DFT results

Compound  Space group  experiment  Theory  Result
Al2B2Mo2Pd  Cmmm  -  GGA-PBEsol  volumetric mass density 7.51 g/cc; density of states at the Fermi energy 0.31 per eV per atom
IKO3  R3c  IKO3 (P1): volume = 17.78 Å³/atom (diffraction)  r2SCAN+rVV10  volume 17 Å³/atom